Formula  Space group  System  Method  Remark  Result  measured
Zn3Cd5Hg2Se2Te8  Pm, No. 6  -  r2SCAN  -  direction-averaged hole mass mh (harmonic mean) 0.156 mₑ  -
L12 Fe3Ga  Pm-3m  Cr substituting for Ga, 1 in 8  SOGGA  doubtful  near-Fermi-level density of states (DOS, window half-width ≈ 0.4 eV) 0.792 states/eV per atom; spin polarisation in the vicinity of the Fermi level -18.18 %; total magnetic moment per cell 50.14 μB; maximum local spin moment 2.291 μB  -
yttrium indium selenide (YInSe3)  P2_1/m, No. 11  (010) slab, 6.2 Å thick film  HSE12  -  EA 3.2 eV  -
cadmium zinc sulfide (CdZn3S4)  R3m, No. 160  -  HISS  -  computed band-gap energy 3.2 eV  Cd0.25Zn0.75S (alloy, P63mc): band gap = 3.2 eV (film, optical absorption)